Calculated properties

Calculations on GeH2Br2 in C2/c, No. 15 with r2SCAN+D4 yield a magnetization M of 0.0 μB per atom. Calculations on CsTlV2F6 (cesium thallium vanadium fluoride) in P-6m2, No. 187 with r2SCAN+U yield an E_f of -2.8 eV/atom. In the lab, Ti7Cl16 (Pnnm) shows a density of 2.96 g/cm³ (orthorhombic, single crystal). Calculations on Ti7Cl16 in Pnnm with r2SCAN+rVV10 yield a mass density of 3.13 g/cm^3, an energy relative to the most stable decomposition products of 7 meV atom⁻¹ and an atomisation energy per atom of 4.33 eV/atom. With r2SCAN, we obtain for Na2Ta3W6H11 (sodium tantalum tungsten hydride) in Imm2, No. 44 an E_f of 0.0 eV/atom. Calculations on FeCl2 in C2/m (double counting: following, kelvin: 600) with PBEsol+DMFT at 600 K, paramagnetic yield a largest dynamically screened local magnetic moment along a single axis in the paramagnetic phase (DMFT) of 3.9 μ_B and a largest instantaneous local magnetic moment along one axis from DMFT of 3.89 μ_B. With r2SCAN, we obtain for SnSb3 in R-3m a V/N of 31 Å^3/atom. Calculations on Sc2TiPt5 in I4/mmm with PBE yield a magnetization M of 0.2 μB per atom. As measured, Fe2O3 (α, corundum, R-3c) has an ordered moment of 5 μB (for Fe, approximate, neutron diffraction). Calculations on Fe2O3 (iron oxide) in C2/c, No. 15 with r2SCAN+U yield a largest atomic magnetic moment of 3.95 μ_B. With r2SCAN, we obtain for Cu3MnSe2S2 in Cmm2, No. 35 a largest atomic magnetic moment of 2.59 μ_B, a saturation magnetization of 0.00 T and an energy of the lowest non-ferromagnetic order relative to the ferromagnetic state of -7 meV per magnetic atom. With r2SCAN, we obtain for Rh4BeZnAl2 in I4/mmm a mass density of 8.88 g/cm^3, an atomisation energy per atom of 5.14 eV/atom and a DOS(EF) of 0.246 per eV per atom. With r2SCAN, we obtain for LiRuSe2 (lithium ruthenium selenide) in Cm, No. 8 a V/N of 20 Å^3/atom. Calculations on MnThI6 (manganese thorium iodide) in R-3, No. 148 with r2SCAN+U yield an E_f of -1.2 eV/atom. Calculations on Cs2(OH)Br in P21/m, No. 11 with HSE06 yield a computed minimum direct energy gap of 5.17 eV. With r2SCAN, we obtain for CaCo2Si2 (calcium cobalt silicide) in I4/mmm, No. 139 a V/N of 15 Å^3/atom. With PBE, we obtain for MgIn2Ga in P4/nmm a G-modulus of 7 GPa and an elastic modulus of 19 GPa. Calculations on intermetallic Zr5Bi3 in C2/c, No. 15 with PBE yield a V/N of 24 Å^3/atom. With PBEsol+DMFT at 600 K with a fixed double counting, paramagnetic, we obtain for NdFeNi3B (neodymium iron nickel boride) in P6/mmm, No. 191 (double counting: fixed, kelvin: 600) (remark: 4f levels left out; 4f moments left out) a band gap of the paramagnetic state from DMFT of 0.0 eV, a largest dynamically screened local magnetic moment along a single axis in the paramagnetic phase (DMFT) of 2.3 μ_B and a largest instantaneous local magnetic moment along one axis from DMFT of 2.58 μ_B. Calculations on FeTc3O12 (iron technetium oxide) in R-3c, No. 167 with r2SCAN yield an E_f of -1.5 eV/atom. With the learned potential PET-MAD, at its own relaxed structure and not DFT's, we obtain for MoP2O8 in P1, No. 1 a V0 (MLIP-relaxed structure) of 14.09 Å^3/atom, a MLIP formation energy (MLIP-relaxed structures) of -2.137 eV/atom and a formation energy with respect to competing phases, with relaxations and energies from the same ML interatomic potential of 35 meV atom⁻¹. Calculations on Ti5Mn3N (titanium manganese nitride) in P4/mmm, No. 123 with r2SCAN (remark: the magnetic order is undecided) yield an energy of the lowest non-ferromagnetic order relative to the ferromagnetic state of -2 meV per magnetic atom. Calculations on CaAl2Si2-type BaCd2As2 in P-3m1, No. 164 with r2SCAN+rVV10 yield a mass density of 6.25 g/cm^3, an energy relative to the most stable decomposition products of -87 meV atom⁻¹ and an atomisation energy per atom of 3.00 eV/atom. Calculations on Li7Mn3N6 (lithium manganese nitride) in P-31m, No. 162 with r2SCAN yield an E_f of -0.5 eV/atom. With r2SCAN+rVV10, we obtain for TlCl (thallium chloride) in Cmcm, No. 63 a valence-band-edge weight projected onto thallium s orbitals of 37 %. With HSEsol, we obtain for K2MgSiS4 in I-42m, No. 121 a magnetization M of 0.0 μB per atom. Calculations on LiBaP in P63/mmc with HSE06 yield a computed minimum direct energy gap of 1.69 eV. With r2SCAN+U, we obtain for MnTaO3F in Cc, No. 9 a current spin polarization P (maximized over direction) of 0.0 %, a largest altermagnetic splitting between spin-up and spin-down bands of 0.00 eV, an average altermagnetic (AM) splitting of opposite-spin bands of 0.000 eV and an energy gain of the most stable altermagnetic configuration over the lowest non-altermagnetic one of -0.7 meV per magnetic atom. In experiments on Na2MoO3(SeO3) (P213), the volume is 14.69 Å³/atom (diffraction). Calculations on Na2MoO3(SeO3) in P213, No. 198 with r2SCAN+U yield a V/N of 14 Å^3/atom. Calculations on CrTiS2 in P63/mmc with r2SCAN yield a magnetization M of 0.0 μB per atom. Experiment gives Ba2Ag2CoO2Se2 (I4/mmm) an ordered moment of 3.97 μB (for Co, 5 K, powder neutron diffraction). Calculations on Ba2Ag2CoO2Se2 in I4/mmm, No. 139 with r2SCAN yield a largest atomic magnetic moment of 2.44 μ_B and a saturation magnetization of 0.00 T. When Hf2Rh (Fd-3m) is measured, the formation enthalpy is -201 kJ/mol (give or take 0.016). Calculations on intermetallic Hf2Rh in I4/mcm, No. 140 with PBE yield an E_f of -0.6 eV/atom. With r2SCAN, we obtain for Nb2Co2GaSb (niobium cobalt gallium antimonide) in R3m, No. 160 an energy relative to the most stable decomposition products of -31 meV atom⁻¹. With r2SCAN with spin-orbit coupling, we obtain for MgTiMo2O6 (magnesium titanium molybdenum oxide) in Imm2, No. 44 a net canted moment per magnetic ion of 0.080 μ_B and a θ_cant of 1.66 deg.